First-principles data

- Hf5NiSn3 (P63/mcm), compare: mixture: DFT-LDA DFT-LDA atomic volume 19.27 A^3/atom, E_f (LDA) -0.496 eV/atom
- hexagonal Ta4AlC3 (P63/mmc), compare: mixture: DFT-LDA DFT-LDA atomic volume 12.37 A^3/atom, E_f (LDA) -0.661 eV/atom [measured: volume = 12.64 Å³/atom (293 K, diffraction)]